| Crystal | Symmetry | Case | Theory | Remark | Result | measured |
|---|---|---|---|---|---|---|
| SiSn | Fm-3m | +0.75% biaxial strain in the (001) plane | GFN1-xTB (tight binding) | - | lowest zone-center optical phonon frequency (negative if imaginary) 295.6 cm^-1 | - |
| orthorhombic Ru3VZr2Si3 | Amm2 | - | DFT-PBEsol | - | unit cell dimension a 3.634 Å; unit-cell edge length b 11.11 Å; c 6.621 Å; density ρ 7.714 g/cc; mean NN distance 2.507 Å; shortest bond length from V to its first coordination sphere 2.557 Å | - |
| cubic InP | F-43m | biaxially strained by -4.5% in the (001) plane | DFT-PBEsol | - | volume 24 Å³/atom | unstrained InP (F-43m): volume 25.03 Å³/atom (diffraction) |
| monoclinic CrCuO2 | C2/m | - | DFT-PBE | - | mean Cu-site bond distance (CN = 6) 2.588 Å | - |
| Ge-IV | - | biaxially strained by -1.5% in the (110) plane | Tersoff (force field) | - | volume 21 Å³/atom | unstrained Ge (Fd-3m): volume 22.63 Å³/atom (298 K, diffraction) |
| monoclinic NiPdPt2Co2 | C2/m | - | PW91 | - | density of states within about 0.2 eV of the Fermi energy 1.088 states/eV per atom; spin polarization around the Fermi energy -59.50 %; largest local spin magnetic moment μ_spin 1.926 Bohr magnetons | - |
| CuSnO2 | P4mm | - | DFT (LDA) | doubtful: it relaxed to a cell whose proportions differ from the given one's by over 8%; without LO-TO splitting | maximum zone-center phonon frequency (no LO-TO splitting) 549 cm^-1 | - |
| NiPtAg2Cu4 | P4/mmm | +2.4% biaxial strain in the (001) plane | EAM (force field) | - | volume 14 Å³/atom | - |
| cubic Ru2CuP2I2 | F-43m | under uniaxial strain of -0.5% in the [111] direction | PET-MAD-S 1.6 (machine-learned potential) | - | strain-induced change in total energy 0.037 meV atom⁻¹; uniaxial stress σ (positive in tension) -0.371 GPa | - |
| 1T-SnSSe | - | - | DFT (LDA) | - | G_VRH 23.20 GPa; Young's modulus E in the Hill approximation 58.30 GPa; elastic stiffness constant C11 126.2 GPa; elastic stiffness constant C12 34.93 GPa; elastic stiffness constant C13 21.15 GPa | - |
| rhombohedral In2S3 | R-3m | biaxially strained by +0.75% in the (0001) plane | PBE+D3(BJ) | - | theoretical E_gap 0.5 eV | unstrained In2S3 (β, I41/amd): band gap 2.1 eV (indirect) |
| orthorhombic Mo2W | Fmmm | biaxially strained by -1.5% in the (001) plane | DFT-PBE | - | volume 16 Å³/atom | - |
| trigonal B3AlN3As | P3m1 | - | DFT-r2SCAN | - | volume 9 Å³/atom | - |
| orthorhombic ZrGeO4 | Cmmm | - | PET-OMat-S (machine-learned potential) | - | bulk elastic modulus 196 GPa | ZrGeO4 (I41/a): bulk modulus 238 GPa (high-pressure angle-dispersive powder X-ray diffraction) |
| rhombohedral Si3C | R3m | - | PET-OMAD-S (machine-learned potential) | - | lowest zone-center optical phonon frequency (negative if imaginary) 170.0 cm^-1 | - |
| cubic GaN | - | - | HSE06+D3(BJ) | - | theoretical minimum direct band gap 2.806 eV | band gap 3.28 eV (zincblende) |